Calculated properties

SCAN0 gives K2NaAuO (space group P4/mmm) a calculated band gap of 2.67 eV.
LDA gives Nb2SnS6 (space group P-3m1) a calculated band gap of 0.00 eV.
GW (G0W0@HSE06) predicts that In4Ga2P3As3 (space group P3m1, trigonal) has a calculated band gap of 0.99 eV.
HSE06 predicts that SrPdAg4 (space group P-6m2, hexagonal) (-1% equibiaxial strain in (10-10)) has a calculated band gap of 0.00 eV.
HSE06 predicts that Ga5AgS8 (space group F-43m, cubic) has a calculated band gap of 1.05 eV.
HSE06 gives K2NaNbSe4 (space group I-42m, tetragonal) a calculated band gap of 2.38 eV.
r2SCAN+SOC predicts that Gd2Si2O7 (space group C2/m) (+1.5% biaxial strain in the (100) plane, other dimensions held) has a calculated band gap of 4.62 eV.
PBEsol predicts that SrNi2P2 (space group I4/mmm) has a calculated band gap of 0.00 eV. Measurements on SrNi2P2 (phase not stated) find a band gap of 0 eV (a metal, no gap).
HSE06 predicts that MgZnO2 (space group P3m1, trigonal) (superlattice with a 1 + 1 repeat) has a calculated band gap of 3.51 eV. When MgZnO2 (alloy, P63mc) is measured, the band gap is 4.5 eV (film).
HSE06 predicts that V2PtS2Se4 (space group P3m1) has a calculated band gap of 0.00 eV.
evGW0@r2SCAN gives LaSCl (space group Pnma) a calculated band gap of 3.54 eV.
HISS predicts that Nb3Ru4Ir (space group I4/mmm, tetragonal) has a calculated band gap of 0.00 eV.
PBEsol+D3 predicts that Al3P2As (space group P3m1, trigonal) (uniaxial [1-100] strain of +1.5%, laterally clamped) has a calculated band gap of 1.22 eV.
AK13 gives CuInTe2 (space group I-42d, tetragonal) (sheared by +5.4% between the [110] and [001] axes) a calculated band gap of 0.63 eV. Experiment gives unstrained CuInTe2 (chalcopyrite, I-42d) a band gap of 0.95 eV (298 K).
HSE06 gives Si2CN4 (space group Aea2, orthorhombic) (sheared by +0.75% between the [001] and [100] axes) a calculated band gap of 5.77 eV.
MS1 gives Be5STe4 (space group R3m, rhombohedral) a calculated band gap of 2.15 eV.